Simulation summary

| crystal | space group | case | method | remark | result | lab value |
|---|---|---|---|---|---|---|
| Au1 Fr1 Se1 | #63 | - | r²SCAN | - | lattice parameter along the a axis 7.407 Å; unit cell dimension b 8.820 Å; lattice parameter c 7.108 Å; ρ_calc 7.137 g cm⁻³; average nearest-neighbour interatomic distance 2.858 Å; average distance from Se to its 2 nearest neighbors 2.437 Å | - |
| SnGe | Imm2 | - | r²SCAN | - | lattice parameter along the a axis 4.334 Å; unit cell dimension b 12.95 Å; lattice parameter c 6.145 Å; ρ_calc 5.530 g cm⁻³; average nearest-neighbour interatomic distance 2.562 Å | - |
| As2 Ge2 Te5 | #164 | -1.5% uniaxial strain parallel to [11-20] | r2SCAN+rVV10 | - | lattice parameter along the a axis 4.106 Å; lattice parameter c 16.96 Å; ρ_calc 6.313 g cm⁻³; average nearest-neighbour interatomic distance 2.872 Å; minimum first-shell coordination distance d_min of As 2.811 Å; first-shell As bond distance (max.) 3.013 Å | unstrained As2 Ge2 Te5 (trigonal, P-3m1): a = 4.084, c = 17.01 Å, density = 6.3 g/cm³ (X-ray density) |
| ordered Hg₀.₂Zn₀.₈S₀.₂Se₀.₈ | #160 | - | HSE06 | - | lattice parameter along the a axis 4.049 Å; lattice parameter c 49.99 Å; ρ_calc 5.684 g cm⁻³; average nearest-neighbour interatomic distance 2.453 Å | - |
| Au3 Ti1 | #69 | - | r²SCAN | - | lattice parameter along the a axis 5.990 Å; unit cell dimension b 5.999 Å; lattice parameter c 7.554 Å; ρ_calc 15.63 g cm⁻³; average nearest-neighbour interatomic distance 2.839 Å; average distance from Au to its 12 nearest neighbors 2.892 Å | - |
| Ba1 N2 Ti1 | #122 | under 20 GPa | r²SCAN | - | lattice parameter along the a axis 5.659 Å; lattice parameter c 7.290 Å; ρ_calc 6.066 g cm⁻³; average nearest-neighbour interatomic distance 2.059 Å; minimum first-shell coordination distance d_min of Ti 1.870 Å; first-shell Ti bond distance (max.) 1.870 Å | - |
| rock-salt CaO | - | +0.8% (111) biaxial strain | r²SCAN | - | lattice parameter along the a axis 4.813 Å; ρ_calc 3.341 g cm⁻³; average nearest-neighbour interatomic distance 2.407 Å; minimum first-shell coordination distance d_min of O 2.407 Å; first-shell O bond distance (max.) 2.407 Å; εzz (z normal to the (111) plane) -0.458 % | unstrained CaO (face-centred cubic, Fm-3m): a = 4.81 Å; unstrained CaO (lime, cubic, Fm-3m): density = 3.32 g/cm³ |
| BeSnSb2 | I-42d | - | r²SCAN | - | lattice parameter along the a axis 6.078 Å; lattice parameter c 12.20 Å; ρ_calc 5.471 g cm⁻³; average nearest-neighbour interatomic distance 2.558 Å; average distance from Sn to its 4 nearest neighbors 2.827 Å | - |
| As2 Au1 Cs4 Cu1 | #12 | +1.5% uniaxial strain parallel to [100] | r²SCAN | - | lattice parameter along the a axis 7.912 Å; unit cell dimension b 11.17 Å; lattice parameter c 6.503 Å; ρ_calc 5.442 g cm⁻³; average nearest-neighbour interatomic distance 3.022 Å; minimum first-shell coordination distance d_min of As 2.329 Å | - |
| In4BSb5 | Imm2 | +1% biaxial strain in the (001) plane | r²SCAN | - | lattice parameter along the a axis 4.470 Å; unit cell dimension b 22.54 Å; lattice parameter c 6.263 Å; ρ_calc 5.677 g cm⁻³; average nearest-neighbour interatomic distance 2.629 Å; minimum first-shell coordination distance d_min of In 2.801 Å | - |
| Ge2 Hg1 Ni1 Y1 | #119 | - | r²SCAN | - | lattice parameter along the a axis 4.138 Å; lattice parameter c 10.86 Å; ρ_calc 8.816 g cm⁻³; average nearest-neighbour interatomic distance 2.625 Å; minimum first-shell coordination distance d_min of Hg 2.557 Å; first-shell Hg bond distance (max.) 2.557 Å | - |
| Pb6 S5 | #12 | -1% (001) biaxial strain | r²SCAN | - | lattice parameter along the a axis 7.109 Å; unit cell dimension b 12.33 Å; lattice parameter c 7.318 Å; ρ_calc 7.682 g cm⁻³; average nearest-neighbour interatomic distance 2.938 Å; minimum first-shell coordination distance d_min of S 2.931 Å | - |
| ordered Hf₀.₂Ti₀.₈S₂ | #12 | +0.8% (001) biaxial strain | r2SCAN+rVV10 | - | lattice parameter along the a axis 21.49 Å; unit cell dimension b 3.491 Å; lattice parameter c 8.272 Å; ρ_calc 3.793 g cm⁻³; average nearest-neighbour interatomic distance 2.426 Å; minimum first-shell coordination distance d_min of S 2.400 Å | - |
| Ca4 O9 Ta2 | #176 | - | HSE06 | - | lattice parameter along the a axis 5.656 Å; lattice parameter c 15.09 Å; ρ_calc 5.293 g cm⁻³; average nearest-neighbour interatomic distance 2.047 Å | - |
| Mo1 Ni2 Pt1 | #119 | - | r²SCAN | - | lattice parameter along the a axis 3.643 Å; lattice parameter c 7.731 Å; ρ_calc 13.22 g cm⁻³; average nearest-neighbour interatomic distance 2.576 Å; minimum distance from Pt to any other atom 2.576 Å | - |
| B1 Ga1 N1 P1 | #156 | under 6 GPa | r²SCAN | - | lattice parameter along the a axis 3.153 Å; lattice parameter c 5.308 Å; ρ_calc 4.561 g cm⁻³; average nearest-neighbour interatomic distance 1.764 Å; minimum first-shell coordination distance d_min of P 1.959 Å; first-shell P bond distance (max.) 1.959 Å | - |
| ordered W₀.₇₅Mo₀.₂₅Ta₂ | #71 | under 4 GPa | r²SCAN | - | lattice parameter along the a axis 4.573 Å; unit cell dimension b 6.476 Å; lattice parameter c 13.68 Å; ρ_calc 17.17 g cm⁻³; average nearest-neighbour interatomic distance 2.778 Å; minimum first-shell coordination distance d_min of W 2.782 Å | - |
| h-BN | #194 | under 2 GPa | r2SCAN+rVV10 | - | lattice parameter along the a axis 2.498 Å; lattice parameter c 6.214 Å; ρ_calc 2.454 g cm⁻³; average nearest-neighbour interatomic distance 1.442 Å; minimum first-shell coordination distance d_min of N 1.442 Å; first-shell N bond distance (max.) 1.442 Å | BN (hexagonal, P63/mmc) at ambient pressure: density = 2.26 g/cm³ (polycrystal, pyrolytic BN, zero porosity); BN (hexagonal, graphite type, P63/mmc) at ambient pressure: a = 2.51, c = 6.69 Å (298 K) |
| Ba2 H6 Zn1 | #164 | -1.2% (0001) biaxial strain | r²SCAN | - | lattice parameter along the a axis 5.456 Å; lattice parameter c 4.588 Å; ρ_calc 4.859 g cm⁻³; average nearest-neighbour interatomic distance 2.037 Å; minimum first-shell coordination distance d_min of Ba 2.727 Å; first-shell Ba bond distance (max.) 2.872 Å | - |
| ordered AuAlSe₁.₅Te₀.₅ | #5 | under 2 GPa | r²SCAN | - | lattice parameter along the a axis 12.44 Å; unit cell dimension b 5.998 Å; lattice parameter c 5.984 Å; ρ_calc 6.846 g cm⁻³; average nearest-neighbour interatomic distance 2.443 Å; minimum first-shell coordination distance d_min of Se 2.378 Å | - |
| Ge1 Zr1 | #225 | - | r²SCAN | - | lattice parameter along the a axis 5.471 Å; ρ_calc 6.646 g cm⁻³; average nearest-neighbour interatomic distance 2.736 Å; minimum distance from Zr to any other atom 2.736 Å | - |
| Ag1 Cu2 Sb1 Te4 | #121 | under 6 GPa | r²SCAN | - | lattice parameter along the a axis 6.029 Å; lattice parameter c 11.82 Å; ρ_calc 6.701 g cm⁻³; average nearest-neighbour interatomic distance 2.542 Å; minimum first-shell coordination distance d_min of Te 2.485 Å; first-shell Te bond distance (max.) 2.747 Å | - |
| Sr2HfSnO6 | C2/m | - | r²SCAN | - | lattice parameter along the a axis 9.943 Å; unit cell dimension b 5.755 Å; lattice parameter c 5.781 Å; ρ_calc 7.008 g cm⁻³; average nearest-neighbour interatomic distance 2.151 Å; lattice angle β of the conventional cell 125.5 ° | - |
| orthorhombic WP₂ | - | +1% (100) biaxial strain | r²SCAN | - | lattice parameter along the a axis 3.163 Å; unit cell dimension b 11.29 Å; lattice parameter c 5.041 Å; ρ_calc 9.074 g cm⁻³; average nearest-neighbour interatomic distance 2.279 Å; minimum first-shell coordination distance d_min of P 2.172 Å | WP2 (beta, orthorhombic, Cmc21): a = 3.165, c = 4.973 Å (Cmc21 setting, on the paper's own axes); unstrained WP2 (MoP2 type, Cmc21): density = 9.17 g/cm³ |
| MgIr2Sn2 | P-3m1 | -0.75% biaxial strain in the (11-20) plane | r²SCAN | - | lattice parameter along the a axis 4.453 Å; lattice parameter c 5.392 Å; ρ_calc 11.50 g cm⁻³; average nearest-neighbour interatomic distance 2.671 Å; minimum first-shell coordination distance d_min of Sn 2.657 Å; first-shell Sn bond distance (max.) 2.735 Å | - |
| Cu2 Ir1 | #12 | - | PBEsol | - | lattice parameter along the a axis 8.145 Å; unit cell dimension b 3.715 Å; lattice parameter c 5.153 Å; ρ_calc 14.26 g cm⁻³; average nearest-neighbour interatomic distance 2.559 Å; lattice angle β of the conventional cell 107.4 ° | - |
| In2 O3 | #12 | -1.5% uniaxial strain parallel to [100] | HSE06 | - | lattice parameter along the a axis 13.48 Å; unit cell dimension b 3.312 Å; lattice parameter c 8.326 Å; ρ_calc 7.595 g cm⁻³; average nearest-neighbour interatomic distance 2.125 Å; minimum first-shell coordination distance d_min of In 2.065 Å | unstrained In2 O3 (phase not stated): density = 7.179 g/cm³ (cubic) |
| S2 Se2 Sn1 V1 | #6 | under 6 GPa | r2SCAN+D3(BJ) | - | lattice parameter along the a axis 5.371 Å; unit cell dimension b 3.459 Å; lattice parameter c 6.296 Å; ρ_calc 5.562 g cm⁻³; average nearest-neighbour interatomic distance 2.440 Å; V-site bond length averaged over the 6 nearest neighbours 2.440 Å | - |
| SnGe5 | P3m1 | - | r²SCAN | - | lattice parameter along the a axis 4.125 Å; lattice parameter c 10.12 Å; ρ_calc 5.366 g cm⁻³; average nearest-neighbour interatomic distance 2.486 Å | - |
| Ag3SiF7 | Cm | +4.5% biaxial strain in the (100) plane | PBEsol | doubtful: a label or description may not fit the structure that was computed | lattice parameter along the a axis 7.387 Å; lattice parameter c 6.115 Å; ρ_calc 5.298 g cm⁻³ | - |
| MnGaSn | I4mm | - | r²SCAN | - | lattice parameter along the a axis 3.519 Å; lattice parameter c 8.941 Å; ρ_calc 7.301 g cm⁻³; average nearest-neighbour interatomic distance 2.826 Å; minimum first-shell coordination distance d_min of Ga 2.811 Å; first-shell Ga bond distance (max.) 2.967 Å | - |
| wurtzite BeO | #186 | - | r²SCAN | - | lattice parameter along the a axis 2.694 Å; lattice parameter c 4.376 Å; ρ_calc 3.019 g cm⁻³; average nearest-neighbour interatomic distance 1.645 Å; average distance from O to its 4 nearest neighbors 1.647 Å | a = 2.7 Å (hP4), density = 3.01 g/cm³ (theoretical density) |